formula & symmetry & system & observed & theory & result \\
\hline
monoclinic Mg$_5$Si$_2$O$_8$F$_2$ & P2$_1$/c & - & volume 10.29 Å³/atom (296 K, diffraction) & r2SCAN & atomic volume 10 Å³/atom \\
monoclinic AgZnAlO$_3$ & Cm & - & - & r2SCAN & formation energy from the elements -1.9 eV per atom \\
triclinic CrV$_3$O$_6$ & P1 & double counting: fixed, bands: r2scan, kelvin: 600 & - & r2SCAN+DMFT at 600 K with a fixed double counting & smaller of the magnetic-ion shares of the valence and conduction band edge states in DMFT, taken as 0 when no gap exists or a wide band sets it 0.00 % \\
orthorhombic Y$_3$Rh$_2$Ge & Cmcm & - & - & r2SCAN & atomic volume 22 Å³/atom \\
hexagonal TiMoC$_2$ & P6$_3$/mmc & - & - & r2SCAN & atomic volume 10 Å³/atom \\
Cu4MoO5 & P4212 & - & - & PET-MAD, harmonic, on a structure that the potential relaxed and DFT didn't & lowest zone-center optical phonon frequency (MLIP, imaginary shown as negative) 55 cm⁻¹; highest zone-centre mode wavenumber from an ML force field neglecting LO/TO splitting 819 cm⁻¹; lowest phonon frequency at cell-doubling wavevectors from a machine-learning potential (negative if imaginary) 40 cm⁻¹; largest imaginary phonon frequency from a machine-learning potential (given as negative, 0 if none) 0 cm⁻¹; MLIP maximum phonon frequency 972 cm⁻¹; average vibrational frequency calculated with a machine-learned force field 320 cm⁻¹ \\
monoclinic Cs$_4$Fe$_2$Mo$_2$O$_{11}$ & P2$_1$/m & - & - & r2SCAN & total magnetic moment per atom 0.0 μ_B/atom \\
La4NiMn3O12 & P-1 & - & - & r2SCAN+U & modulus of rigidity (G) 81 GPa; modulus of elasticity in tension 208 GPa \\